Within AM05, Na₂Te (sodium telluride) (Fm-3m) (under 6 GPa) is found to have a mean electron mass of 0.22 electron masses.
Within PBE, Pb (Fm-3m) is found to have a volume of 31.8 Å³ per atom. As measured, it has a volume of 30.32 Å³/atom (diffraction).
Within PET-OMAD-S (machine-learned potential), CaRh₂P₂ (I4/mmm) is found to have a volume of 15.3 Å³ per atom.
Ru₂RhPt (P4mm) was studied in PBEsol, where its energy of formation equals 0.00 eV per atom.